DFT results

We ran DFT (LDA) on AlGaIrCa(11-20) surface (space group R3m, no. 160) (film 8.5 angstroms in thickness) (remark: doubtful: it includes the strain energy of another functional's geometry) and found that its surface formation energy is 1.43 J/m2.
We ran SG4 on ZnTi4N2 (space group Cmcm, no. 63) and found that its electronic density of states near the Fermi level (within about 0.4 eV) is 0.474 states/eV per atom.
We ran DFT (LDA) on MnAsSe(001) surface (space group P21/c, no. 14) (film 5.3 angstroms in thickness) and found that its E_vac − EF is 4.90 eV.
When FeTiSi(010) surface (space group Pnma, no. 62) (film 3.9 angstroms in thickness) is calculated with DFT-PBEsol, the avg. NN distance rNN is 2.310 Å, the distance between the top and bottom atomic planes of the slab is 2.060 Å and the minimum atomic pair distance r_min is 2.282 Å.
We ran r²SCAN+D3(BJ) on Ag4Al3 (space group R3m) and found that its ΔEf is -0.02 eV/atom.
When Al3InN2P2(11-20) surface (space group P3m1, no. 156) (film 3.5 angstroms in thickness) is calculated with HSEsol (remark: doubtful: it includes the strain energy of another functional's geometry), the surface formation energy is 0.25 J/m2.
When NiCo4Ru (space group Amm2, no. 38) is calculated with CHGNet 0.3.0 (machine-learned potential), the mean atomic volume is 11.4 Å^3/atom.
Measurements on BiNbO4 (P-1) find an optical gap of 3.36 eV (at an unstated temperature, by diffuse reflectance, on a polycrystal). We ran RS-DDH on a Lu_Bi center (6-fold site) in bismuth niobate (space group P-1, no. 2) (1 out of 4) and found that its calculated maximum bandgap in the neighbourhood of the Fermi energy is 4.099 eV and its calculated ε(lowest unoccupied) − ε(highest occupied) is 4.099 eV.
Measurements on undoped AgAlS2 (I-42d) find a band gap of 3.13 eV (single crystal, room-temperature gap). We ran DFT-PBEsol on a Te_S center (4-fold site) in silver aluminum sulfide (space group P3m1, no. 156) (with 5.56% tellurium) and found that its calculated maximum bandgap in the neighbourhood of the Fermi energy is 1.364 eV and its calculated ε(lowest unoccupied) − ε(highest occupied) is 1.364 eV.
When AlCuPtPd (space group Fmmm, no. 69) is calculated with PET-OMAD-S (machine-learned potential), the GH is 69.37 GPa, the isotropic Young's modulus in the Voigt–Reuss–Hill (VRH) scheme is 185.0 GPa, the Γ-point frequency of the computational cell's topmost phonon branch is 347.6 cm-1, the mixing enthalpy with respect to Pmmm Pt2CuAl and Pmmm Pd2CuAl is -14.48 meV/atom, the isotropic Poisson ratio (VRH) is 0.333 and the polycrystalline P-wave velocity is 4.797 km/s.
We ran DFT-r2SCAN on NbCoPb (space group F-43m) and found that its calculated Eg is 1.08 eV.
When TaHfS2Se2 (space group P3m1, no. 156) is calculated with optB88-vdW, the electronic density of states near the Fermi level (within about 0.4 eV) is 0.352 states/eV per atom.
We ran DFT-r2SCAN on a neutral Zr vacancy in Zr2InAl (space group P4/mmm) (32-atom cell) (remark: doubtful: the average over energy may be far from the value at the Fermi level itself, and can even change the other way) and found that its electronic density of states near the Fermi level (within about 0.4 eV) is 0.621 states/eV per atom.
We ran DFT-PBEsol on a V_Mo (q = 0) center (site 4 of 5) in Mo5WTa (space group I4mm, no. 107) (cell size N_atoms = 35) and found that its electronic density of states near the Fermi level (within about 0.4 eV) is 0.596 states/eV per atom.
When a Kr_i (q = 0) center in Hf6NS (space group P-31c, no. 163) (32-atom supercell, elemental reference states) is calculated with r²SCAN+D3(BJ)+SOC (remark: doubtful: it includes the strain energy of another functional's geometry), the formation enthalpy is 6.24 eV.
When SrKSb(10-10) surface (space group P63/mmc, no. 194) (film 10.0 angstroms in thickness) is calculated with DFT-r2SCAN, the surface formation energy is 0.91 J/m2.